## InBi (No. 129), phosphorus-on-bismuth substitution (P_Bi), P doping level: 25%
DFT-LDA results
density of states within about 0.4 eV of the Fermi level: 0.392 states/eV per atom

## Be3ZnTeS3 (No. 160)
optPBE-vdW results
hole mass (harmonic mean over directions): 0.420 m_e
shear modulus (Hill average): 45.90 GPa
Young's modulus (Hill average): 113.9 GPa
highest zone-centre vibration of the computed cell: 590.4 cm⁻¹
energy of mixing from Be3ZnTe4 and Be3ZnS4 in the P-43m structure: 76.22 meV/atom
Poisson's ratio (Hill average): 0.241

## Ba2SrCaTi4O12 (No. 107)
rigid-ion Morse (force field) results
remark: doubtful
shear modulus (Hill average): 90.30 GPa
Young's modulus (Hill average): 229.4 GPa
highest zone-centre vibration of the computed cell: 831.2 cm⁻¹
Poisson's ratio (Hill average): 0.271
longitudinal speed of sound in a polycrystal: 7.351 km/s
transverse speed of sound in a polycrystal: 4.123 km/s

## Sc5RhGa4(101) slab (No. 123), 12.9 Å thick film
r2SCAN meta-GGA results
work function: 3.47 eV

## Y3Sc2InN6 (No. 25)
EV93 results
hole mass (harmonic mean over directions): 0.434 m_e

## In5Se(010) slab (No. 8), 3.8 Å thick film
r2SCAN meta-GGA results
remark: doubtful: it includes the strain energy of another functional's geometry
surface energy: 0.37 J/m²

## Sr2AuGe3 (No. 69), zinc-on-germanium substitution (Zn_Ge) (site 2 of 2), substitution level 1/12
HSE06 hybrid DFT results
substitution energy: 0.49 eV

## Y2Mo2Ge2C, thin film exposing the (100) face, about 9 Å thick, orientation given in the ordered crystal's axes, with chromium in place of the outermost molybdenum
BEEF-vdW results
net magnetic moment: 0.47 μB per atom

## YPtSn (No. 189)
DFT (PBEsol) results
elastic constant C33: 162.4 GPa
elastic constant C44: 69.14 GPa
Poisson's ratio (Hill average): 0.289
longitudinal speed of sound in a polycrystal: 4.365 km/s
transverse speed of sound in a polycrystal: 2.377 km/s
elastic Debye temperature: 285.6 K

## Ti4CuNi7Al4 (No. 215)
r2SCAN meta-GGA results
remark: doubtful
energy of mixing from TiCu2Al and TiNi2Al in the Fm-3m structure: 2.084 meV/atom

## Pb (No. 141)
MS2 results
volume: 30.7 Å³ per atom
observed: Pb (Fm-3m): volume = 30.33 Å³/atom (diffraction)

## MnS2, neutral sulfur vacancy (V_S) in a sheet, cell size N_atoms = 36
DFT (PBEsol) results
remark: doubtful: the moment doesn't fit the electron count, so bands are partly filled on this k-mesh
net spin moment of the cell: 32.83 μB
largest spin moment on one atom: 2.664 μB

## CrMo2CN2 (No. 187), phosphorus-on-nitrogen substitution (P_N), substitution level 1/8
r2SCAN+rVV10 results
density of states within about 0.4 eV of the Fermi level: 0.378 states/eV per atom
spin polarisation near the Fermi level: 34.56 %
net spin moment of the cell: 6.6 μB
largest spin moment on one atom: 2.197 μB

## Zr4NbGa3 (I4/mcm), (101) surface, 7.0 Å film
HSE06 hybrid DFT results
density of states within about 0.2 eV of the Fermi level: 0.711 states/eV per atom

## rhombohedral UCaO4, neutral fluorine at an interstitial site (F_i), cell size N_atoms = 24
DFT (PBEsol) results
net spin moment of the cell: 1 μB
largest spin moment on one atom: 0.188 μB

## Os4SiGe3 (No. 146)
DFT (PBEsol) results
formation energy: -0.04 eV per atom

## Pt4PdCu7 (No. 164), manganese-on-copper substitution (Mn_Cu) (site 1 of 4), Mn doping level: 14.3%
WC results
density of states within about 0.4 eV of the Fermi level: 0.575 states/eV per atom
spin polarisation near the Fermi level: 1.16 %
net spin moment of the cell: 4.02 μB
largest spin moment on one atom: 3.482 μB

## Nb4InC2P(11-20) slab (No. 187), 4.8 Å thick film
HSE06 hybrid DFT results
work function: 3.94 eV

## Bi2Te3-type In2Te3, antimony-on-tellurium substitution (Sb_Te) (6-fold site), substitution level 1/21
SG4 results
density of states within about 0.4 eV of the Fermi level: 0.410 states/eV per atom

## Ag9Zn2Al (P4/mmm), neutral Ag-on-Zn antisite, 24-atom cell, from the pure elements
DFT-LDA results
remark: doubtful: it includes the strain energy of another functional's geometry
formation energy: 0.03 eV

## Ba3Au2Zn2P4 (P-3m1), Ag substituting for Zn, 1 in 8
OFR2 results
remark: doubtful: it includes the strain energy of another functional's geometry
substitution energy: 0.33 eV

## Y3PtZn2 (No. 164), neutral hydrogen at an interstitial site (H_i), 36-atom supercell, referenced to the pure elements
WC results
remark: doubtful: it includes the strain energy of another functional's geometry
formation energy: -0.43 eV

## Cr4AgZnTe4Se4 (No. 44)
HSE06 hybrid DFT results
remark: doubtful: it includes the strain energy of another functional's geometry
formation energy: -0.61 eV per atom

## La2SbTe3(100) slab (No. 129), 6.6 Å thick film
HSE06 hybrid DFT results
remark: doubtful: it includes the strain energy of another functional's geometry
surface energy: 0.84 J/m²